When BaSnO3 (cubic perovskite, Pm-3m) is measured, the highest zone-centre phonon is 723 cm⁻¹ (single crystal, LO3 mode, flux-grown, far-IR spectroscopy). Calculations on BaSnO3 (Pm-3m) (at 8 GPa) with GGA-PBEsol (remark: without LO-TO splitting) yield a top zone-centre optical mode of 676 cm^-1. Measurements on unstrained WS2 (P63/mmc) find a highest zone-centre phonon of 438.3 cm⁻¹ (powder, 300 K, infrared reflectance). Calculations on the tungsten sulfide WS2 (P6_3/mmc, hexagonal) ((0001) in-plane biaxial strain of +2.4%, no out-of-plane cell relaxation) with GFN1-xTB (tight binding) (remark: without LO-TO splitting) yield a top zone-centre optical mode of 434 cm^-1. As measured, Bi2Te3 (R-3m) has a highest zone-centre phonon of 133 cm⁻¹ (rhombohedral, 300 K, Raman). With rev-vdW-DF2, we obtain for Bi2Te3 (R-3m) (remark: without LO-TO splitting) a top zone-centre optical mode of 138 cm^-1. With DFT-LDA, we obtain for the nickel chloride NiCl2 (R-3m, rhombohedral) (in the unit cell of NiBr2) (remark: without LO-TO splitting) a top zone-centre optical mode of 255 cm^-1. With MACE-MPA-0 (machine-learned potential), we obtain for O4SiTi (P-42_1m, tetragonal) (remark: without LO-TO splitting) a top zone-centre optical mode of 861 cm^-1. Calculations on the yttrium gallium oxide YGaO3 (R32, rhombohedral) with r²SCAN (remark: without LO-TO splitting) yield a top zone-centre optical mode of 650 cm^-1. Calculations on MoZrCN (P4/mmm) with GGA-PBEsol (remark: without LO-TO splitting) yield a top zone-centre optical mode of 581 cm^-1. Calculations on Pt7Ge2Si2 (P3m1) with SevenNet-l3i5 (machine-learned potential) (remark: without LO-TO splitting) yield a top zone-centre optical mode of 347 cm^-1. Calculations on ordered Mg0.5Zn0.5O (R-3m, rhombohedral) (-3% uniaxial strain parallel to [0001]) with GGA-PBEsol (remark: without LO-TO splitting) yield a top zone-centre optical mode of 545 cm^-1. Calculations on AsKO2 (Pbcm, orthorhombic) ((100)-plane biaxial strain: -2%) with GGA-PBEsol (remark: without LO-TO splitting) yield a top zone-centre optical mode of 826 cm^-1. Calculations on NaZnP (P63mc) with BLYP (remark: without LO-TO splitting) yield a top zone-centre optical mode of 296 cm^-1. Calculations on BeCdSeTe (P3m1, trigonal) with r²SCAN (remark: without LO-TO splitting) yield a top zone-centre optical mode of 462 cm^-1. In the lab, Si0.5Ge0.5 (diamond-type random alloy, Fd-3m) shows a highest zone-centre phonon of 490 cm⁻¹ (film, 300 K, Raman scattering). With GGA-PBEsol, we obtain for SiGe (R-3m) (+1% uniaxial strain along [11-20]) (remark: without LO-TO splitting) a top zone-centre optical mode of 466 cm^-1. With PBE+D3(BJ), we obtain for the lead germanide PbGe3 (P3m1, trigonal) (remark: without LO-TO splitting) a top zone-centre optical mode of 240 cm^-1. Measurements on unstrained GaN (P63mc) find a highest zone-centre phonon of 692 cm⁻¹ (300 K, inelastic x-ray scattering). With GGA-PBEsol, we obtain for wurtzite GaN (P63mc) (+2% biaxial strain in the (0001) plane) (remark: without LO-TO splitting) a top zone-centre optical mode of 661 cm^-1. With GGA-PBEsol, we obtain for PdPt3 (Pm-3m) (remark: without LO-TO splitting) a top zone-centre optical mode of 211 cm^-1. With MACE-MPA-0 (machine-learned potential), we obtain for ordered Cd0.75Hg0.25Se0.5Te0.5 (Pmm2, orthorhombic) (remark: without LO-TO splitting) a top zone-centre optical mode of 164 cm^-1. Calculations on ordered ZnS0.75Te0.25 (P3m1, trigonal) with GGA-PBEsol (remark: without LO-TO splitting) yield a top zone-centre optical mode of 333 cm^-1. Calculations on ordered Hg0.5Zn0.5S0.5Te0.5 (R3m, rhombohedral) with MACE-MPA-0 (machine-learned potential) (remark: without LO-TO splitting) yield a top zone-centre optical mode of 222 cm^-1. With SevenNet-0 (machine-learned potential), we obtain for the ruthenium vanadium oxide RuVO3 (R3c, rhombohedral) (remark: not the ground state; doubtful: it relaxed to a cell whose proportions differ from the given one's by over 8%; without LO-TO splitting) a top zone-centre optical mode of 537 cm^-1. With GGA-PBEsol, we obtain for the Th-Ga compound ThGa2 (P6/mmm, hexagonal) ((0001)-plane biaxial strain: -0.75%) (remark: without LO-TO splitting) a top zone-centre optical mode of 276 cm^-1. With MACE-MPA-0+D3(BJ) (machine-learned potential), we obtain for AsB2N (P-4m2, tetragonal) ((110) in-plane biaxial strain of +1%, no out-of-plane cell relaxation) (remark: doubtful: it relaxed to a cell whose proportions differ from the given one's by over 8%; without LO-TO splitting) a top zone-centre optical mode of 773 cm^-1. In experiments on Si0.75Ge0.25 (diamond-type random alloy, Fd-3m), the highest zone-centre phonon is 502 cm⁻¹ (film, 300 K, Raman scattering). With GFN1-xTB (tight binding), we obtain for GeSi3 (P-4m2) (-1.5% biaxial strain in the (001) plane) (remark: without LO-TO splitting) a top zone-centre optical mode of 447 cm^-1. Calculations on CuAu-ordered Al0.5Ga0.5N with PBE+D4 (remark: without LO-TO splitting) yield a top zone-centre optical mode of 696 cm^-1. Calculations on CdO8S2Sr (Amm2, orthorhombic) with SevenNet-l3i5 (machine-learned potential) (remark: without LO-TO splitting) yield a top zone-centre optical mode of 1076 cm^-1. Calculations on BiOS2Sc (P4/nmm, tetragonal) with PBE+D3(BJ) (remark: without LO-TO splitting) yield a top zone-centre optical mode of 527 cm^-1. With PET-OMat-S (machine-learned potential), we obtain for the iron cobalt boride FeCoB2 (Pmn2_1, orthorhombic) (remark: without LO-TO splitting) a top zone-centre optical mode of 730 cm^-1. Calculations on ordered Ta0.25Nb0.75P (C2, monoclinic) with GGA-PBEsol (remark: without LO-TO splitting) yield a top zone-centre optical mode of 411 cm^-1. With GGA-PBEsol, we obtain for the lead zirconium tin oxide Pb3ZrSn2O9 (Cm, monoclinic) (remark: without LO-TO splitting) a top zone-centre optical mode of 776 cm^-1. With r²SCAN, we obtain for the Nb-Mo compound NbMo2 (P-3m1, trigonal) ((0001)-plane biaxial strain: +2.4%) (remark: without LO-TO splitting) a top zone-centre optical mode of 222 cm^-1. With PET-MAD-S 1.6 (machine-learned potential), we obtain for ordered Hf0.5Ti0.5O2 (I-4m2, tetragonal) (remark: without LO-TO splitting) a top zone-centre optical mode of 676 cm^-1. Calculations on the magnesium chromium boride Mg2CrB6 (P6/mmm, hexagonal) with PET-OMat-S (machine-learned potential) (remark: without LO-TO splitting) yield a top zone-centre optical mode of 831 cm^-1.